Simulation summary

Task: estimate the SevenNet-0 (machine-learned potential) result for In2ScGaAl4O12 (P1).
Answer: volume 11.4 Å³/atom

Q: What does DFT (LDA) give for orthorhombic IF₃ (No. 36) (remark: doubtful)?
A: The volume is 15.6 Å³/atom.

Task: estimate the DFT-r2SCAN result for monoclinic InAl₃As₃Sb (No. 8) (remark: doubtful: two programs disagree under PBEsol).
Answer: volume 25.8 Å³/atom

Measurements on HgSe (F-43m) find a volume of 28.07 Å³/atom (diffraction).
Task: estimate the r²SCAN+D3(BJ)-ATM result for zinc-blende HgSe (F-43m).
Answer: volume 29.2 Å³/atom